r²SCAN run on rhombohedral gallium aluminum nitride Ga₅Al₂N₇ (space group R3m), In substituting for Ga (site 1 of 5), 5% In finished: calculated widest DOS gap near the Fermi level E_F = 2.449 eV, calculated electronic gap between occupied and empty levels = 2.449 eV
PBEsol run on rhombohedral lanthanum iron aluminum oxide LaFeAl₂O₆ (space group R3), neutral Al vacancy (site 2 of 2), 40-atom cell (remark: not the ground state; doubtful) finished: calculated widest DOS gap near the Fermi level E_F = 0.625 eV
HSE06 run on monoclinic iron bismuth hafnium oxide FeBi₂HfO₆ (space group P2₁/c), Sn substituting for Bi, 1 in 8 (remark: doubtful: the result may owe much to the strain of another method's geometry) finished: calculated widest DOS gap near the Fermi level E_F = 0.827 eV, calculated electronic gap between occupied and empty levels = 0.431 eV
B3LYP run on monoclinic indium niobium oxide InNbO₄ (space group P2/c) finished: calculated widest DOS gap near the Fermi level E_F = 5.163 eV, calculated electronic gap between occupied and empty levels = 5.163 eV
HSE06 run on perovskite TiCaO₃ (space group Pnma), Bi substituting for Ca, 25% Bi (remark: doubtful) finished: calculated widest DOS gap near the Fermi level E_F = 3.071 eV, total spin moment m_s of the cell = 1 μ_B [lab value: undoped TiCaO3 (orthorhombic perovskite, Pnma): band gap 3.62 eV (powder, 300 K, UV-vis diffuse reflectance)]
GW (G₀W₀@r2SCAN) run on trigonal Ba₂BO₃Br (space group P-3m1) finished: calculated widest DOS gap near the Fermi level E_F = 4.958 eV, calculated electronic gap between occupied and empty levels = 4.958 eV
HSE06 run on tetragonal ordered Ge₀.₃₇₅Si₀.₆₂₅ (space group I-42m), P substituting for Ge (site 1 of 2), 1 in 12 finished: calculated widest DOS gap near the Fermi level E_F = 0.741 eV, calculated electronic gap between occupied and empty levels = 0.000 eV
HSE06 run on monoclinic FeOBr (space group P2/c), neutral O vacancy, 24-atom cell (remark: doubtful) finished: calculated widest DOS gap near the Fermi level E_F = 1.098 eV
HSE06 run on orthorhombic beryllium cadmium selenide Be₂CdSe₃ (space group Fdd2), Cl substituting for Se (next to 3 Be and 1 Cd), 1 in 12 finished: calculated widest DOS gap near the Fermi level E_F = 2.181 eV, calculated electronic gap between occupied and empty levels = 0.000 eV
HSE06@PBE run on orthorhombic ordered CdS₀.₅Se₀.₂₅Te₀.₂₅ (space group Amm2) finished: calculated widest DOS gap near the Fermi level E_F = 1.035 eV, calculated electronic gap between occupied and empty levels = 1.035 eV
AM05+U run on chalcopyrite CuBSe₂ finished: calculated widest DOS gap near the Fermi level E_F = 1.579 eV, calculated electronic gap between occupied and empty levels = 1.579 eV
evGW@r2SCAN run on AgBSe2 (space group P1), Sb substituting for Se (site 2 of 4), 1 in 16 finished: calculated widest DOS gap near the Fermi level E_F = 1.127 eV, calculated electronic gap between occupied and empty levels = 1.127 eV
DD-r2SCANH run on trigonal ordered Cd₀.₁₂₅Zn₀.₈₇₅S₀.₈₇₅Se₀.₁₂₅ (space group P3m1) finished: calculated widest DOS gap near the Fermi level E_F = 2.357 eV, calculated electronic gap between occupied and empty levels = 2.357 eV
BLYP+D3 run on Sr4N2HBr (space group R-3m) finished: calculated widest DOS gap near the Fermi level E_F = 2.164 eV, calculated electronic gap between occupied and empty levels = 2.164 eV
HISS run on rhombohedral yttrium scandium oxide Y₃ScO₆ (space group R-3), vanadium substituting for Y, 1 in 12 finished: calculated widest DOS gap near the Fermi level E_F = 5.061 eV, calculated electronic gap between occupied and empty levels = 5.061 eV, total spin moment m_s of the cell = 2 μ_B, largest local magnetic moment (spin contribution) = 1.700 μ_B
HSE06 run on B1 GaN, Mo substituting for Ga, 1 in 27 (remark: doubtful) finished: calculated widest DOS gap near the Fermi level E_F = 1.033 eV [lab value: undoped GaN (hexagonal, P63mc): band gap 3.4 eV]
HSE06 run on GaAlBAs3 (space group Pm) finished: calculated widest DOS gap near the Fermi level E_F = 1.322 eV, calculated electronic gap between occupied and empty levels = 1.322 eV
PBEsol run on Ga4Al3Sb7 (space group R3), neutral Cu interstitial, 28-atom cell finished: calculated widest DOS gap near the Fermi level E_F = 0.399 eV, calculated electronic gap between occupied and empty levels = 0.000 eV
WC run on rhombohedral Al₅GaN₅P (space group R3), B substituting for Al (site 1 of 3), 1 in 10 finished: calculated widest DOS gap near the Fermi level E_F = 2.216 eV, calculated electronic gap between occupied and empty levels = 2.216 eV
HSE06 run on tetragonal lead oxide PbO (space group P4/nmm), Ta substituting for Pb, 25% Ta finished: calculated widest DOS gap near the Fermi level E_F = 1.584 eV, calculated electronic gap between occupied and empty levels = 0.000 eV [lab value: undoped PbO (α, P4/nmm): band gap 1.96 eV (direct)]
AM05 run on trigonal cobalt platinum fluoride CoPtF₆ (space group P-31c), Cr substituting for Co, 25% Cr finished: calculated widest DOS gap near the Fermi level E_F = 0.269 eV, calculated electronic gap between occupied and empty levels = 0.000 eV
mBJ run on monoclinic SnPb₄Se₂Te₃ (space group Cm), neutral Te vacancy (next to 5 Pb and 1 Sn), 30-atom cell finished: calculated widest DOS gap near the Fermi level E_F = 0.605 eV, calculated electronic gap between occupied and empty levels = 0.605 eV
HSE06 run on lithium niobite (NbLiO₂), As substituting for Li, 1 in 8 finished: calculated widest DOS gap near the Fermi level E_F = 1.475 eV, calculated electronic gap between occupied and empty levels = 1.475 eV, total spin moment m_s of the cell = 2 μ_B, largest local magnetic moment (spin contribution) = 0.745 μ_B
evGW@r2SCAN run on triclinic ordered In₀.₅Al₁.₅BAs₃ (space group P1) finished: calculated widest DOS gap near the Fermi level E_F = 0.667 eV, calculated electronic gap between occupied and empty levels = 0.667 eV
HISS run on laitakarite (Bi₄Se₃), C substituting for Se (3-fold site), 1 in 12 finished: calculated widest DOS gap near the Fermi level E_F = 0.257 eV, calculated electronic gap between occupied and empty levels = 0.000 eV
HSE06 run on tetragonal ordered CdSn₀.₅Ge₀.₅P₂ (space group I-4), Bi substituting for Sn, 1 in 4 finished: calculated widest DOS gap near the Fermi level E_F = 0.367 eV, calculated electronic gap between occupied and empty levels = 0.000 eV
HSE06@PBE run on orthorhombic ordered Mg₀.₅Zn₀.₅O (space group Pmc2₁), neutral Mg self-interstitial, 32-atom cell finished: calculated widest DOS gap near the Fermi level E_F = 2.427 eV, calculated electronic gap between occupied and empty levels = 2.427 eV [lab value: Mg0.5Zn0.5O (alloy, P63mc): band gap 4.5 eV (film)]
rev-vdW-DF2 run on monoclinic GeSi₂ (space group P2/m) finished: calculated widest DOS gap near the Fermi level E_F = 0.543 eV, calculated electronic gap between occupied and empty levels = 0.543 eV
HISS run on triclinic AgC₂N₂H₄S (space group P-1), P substituting for N (2-fold site), 1 in 12 finished: calculated widest DOS gap near the Fermi level E_F = 3.743 eV, calculated electronic gap between occupied and empty levels = 3.743 eV
B1WC run on trigonal ordered Ga₀.₁₂₅Al₀.₈₇₅P (space group P3m1) finished: calculated widest DOS gap near the Fermi level E_F = 2.573 eV, calculated electronic gap between occupied and empty levels = 2.573 eV
HSE06 run on orthorhombic Bi₃AgO₄Br₂ (space group Amm2), Ge substituting for Bi (site 2 of 3), 1 in 9 finished: calculated widest DOS gap near the Fermi level E_F = 1.739 eV, calculated electronic gap between occupied and empty levels = 1.739 eV, total spin moment m_s of the cell = 1 μ_B, largest local magnetic moment (spin contribution) = 0.195 μ_B
r2SCAN+rVV10+SOC run on orthorhombic La₂LiO₃H (space group Immm), Zr substituting for La, 5.56% Zr finished: calculated widest DOS gap near the Fermi level E_F = 2.212 eV, calculated electronic gap between occupied and empty levels = 0.000 eV